DFT results

## KTiPCl (R3m)
GGA-PBEsol results
unit-cell parameter a: 3.699 Å
c: 22.01 Å
mass per unit volume: 2.930 g cm⁻³
mean NN distance: 2.665 Å
minimum distance from Cl to its nearest neighbors: 2.744 Å
longest Cl–neighbour distance in the first coordination sphere: 2.744 Å

## hcp nickel, AFM stacking of FM (0001) layers
GGA-PBEsol results
remark: doubtful: it includes the strain energy of another functional's geometry
E − E(FM start): 54.60 meV per Ni atom

## ZrSe2, sheet
GGA-PBEsol results
in-plane ⟨Y_2D⟩: 64.30 N/m

## ScPb2BiO6 (Fm-3m)
GGA-PBEsol results
formation energy from the elements: -1.65 eV per atom

## HgMgSeTe (Pmm2)
SevenNet-l3i5 (machine-learned potential) results
remark: without LO-TO splitting
highest optical phonon frequency at Γ: 246 cm-1

## Sr2LaTaO6 (Pmm2)
GGA-PBEsol results
mean atomic volume: 17.1 Å³/atom

## PtNi5Si3 (Amm2), under biaxial strain of +1.2% in the (001) plane
GGA-PBEsol results
remark: doubtful
unit-cell parameter a: 3.103 Å
b-axis lattice constant: 10.87 Å
c: 6.239 Å
minimum distance from Pt to its nearest neighbors: 2.359 Å
longest Pt–neighbour distance in the first coordination sphere: 2.380 Å

## Cs2Au2I3Cl3 (Fmm2), +1.2% axial strain in the [001] direction
GGA-PBE results
unit-cell parameter a: 11.62 Å
b-axis lattice constant: 11.66 Å
c: 11.66 Å
mass per unit volume: 4.820 g cm⁻³
mean NN distance: 2.787 Å
minimum distance from Au to its nearest neighbors: 2.321 Å

## oldhamite (calcium sulfide), -1% axial strain in the [001] direction
revPBE results
mean atomic volume: 23.8 Å³/atom
lab value: unstrained CaS (Fm-3m): volume 23.03 Å³/atom (diffraction)

## cuprous chromite (C2/m), +1.6% axial strain in the [001] direction
GGA-PBEsol results
unit-cell parameter a: 4.910 Å
b-axis lattice constant: 2.944 Å
c: 6.051 Å
mass per unit volume: 5.833 g cm⁻³
mean NN distance: 1.882 Å
minimum distance from O to its nearest neighbors: 1.852 Å

## CdZn3Se3Te (Pmm2)
PET-OMAD-S+D3(BJ) (machine-learned potential) results
formation energy from the elements: -0.48 eV per atom

## ordered GaSe0.75S0.25 (P3m1)
rev-vdW-DF2 results
formation energy from the elements: -0.59 eV per atom